NdTa7O19 (P-6c2): theory against experiment

Volume: calculated: r2SCAN 12.45 Å³/atom | experiment: 12.38 Å³/atom (diffraction)